First-principles data

formula & symmetry & measured & functional & result \\
\hline
indium oxyfluoride & Fddd, No. 70 & - & HSE & calculated least direct gap 3.11 eV \\
LuAuS$_{2}$ & Pnma, No. 62 & - & r²SCAN & calculated least direct gap 2.34 eV \\
Pb$_{2}$OClF & Cmme, No. 67 & - & HSE & calculated least direct gap 3.64 eV \\
Ba$_{2}$ThMn$_{2}$As$_{4}$ & C2/m, No. 12 & - & HSE & calculated least direct gap 1.01 eV \\
MgZnO2 & R-3m & MgZnO2 (alloy, P63mc): band gap 4.5 eV (film) & HSE & calculated least direct gap 4.83 eV; density 5.31 g/cm³; energy above competing phases 64 meV/atom \\
beta-selenium dioxide & Pmc2$_{1}$, No. 26 & - & r2SCAN+rVV10 & calculated least direct gap 4.39 eV \\
BiPdNbO$_{5}$ & Pm, No. 6 & - & HSE & calculated least direct gap 2.74 eV \\
fergusonite yttrium niobate & C2/c, No. 15 & optical gap 4.4 eV (at an unstated temperature, from Tauc plots of transmittance, on a single crystal), density 5.52 g/cm³ & HSE & calculated least direct gap 5.44 eV; density 5.56 g/cm³; energy above competing phases -98 meV/atom \\